First-principles data

r2SCAN meta-GGA run on Li2BaSi [Pmmn] finished: formation energy = -0.34 eV per atom
r2SCAN meta-GGA run on Ca3N2 [Pbcn] finished: formation energy = -0.92 eV per atom [observed: Ca3N2 (Ia-3): formation enthalpy -108.2 kcal/mol (298 K)]
r2SCAN meta-GGA run on Sc3CuC4 [Immm] finished: formation energy = -0.44 eV per atom
r2SCAN+rVV10 run on LiMgCl3 [C2/m] finished: formation energy = -2.17 eV per atom
r2SCAN meta-GGA run on TaOs [Pmma] finished: formation energy = -0.29 eV per atom
r2SCAN+rVV10 run on NaZn4P3 [P4/mmm] finished: formation energy = -0.30 eV per atom
r2SCAN meta-GGA run on PaGeSb [P4/nmm] finished: formation energy = -0.42 eV per atom
r2SCAN+rVV10 run on LiTlHPO3 [P31c] finished: formation energy = -1.76 eV per atom
r2SCAN meta-GGA run on FeNiSn4 [I422] finished: formation energy = 0.08 eV per atom
r2SCAN meta-GGA run on Zr6OsBi2 [I4/mmm] finished: formation energy = -0.26 eV per atom
DFT (PBEsol) run on Zr2Co [I4/mcm] finished: formation energy = -0.28 eV per atom [observed: formation enthalpy -79.3 kJ/mol (by direct synthesis calorimetry)]
r2SCAN meta-GGA run on Cu4H [Pm-3m] finished: formation energy = 0.11 eV per atom
r2SCAN meta-GGA run on CaTl4O2 [P-3m1] finished: formation energy = -1.18 eV per atom
r2SCAN meta-GGA run on KBaCu2P2 [P-3m1] finished: formation energy = -0.62 eV per atom
DFT (PBEsol) run on Zr6ReSb2 [P-62m] finished: formation energy = -0.54 eV per atom
r2SCAN+rVV10 run on Ag2CeBr6 [P-31m] finished: formation energy = -1.18 eV per atom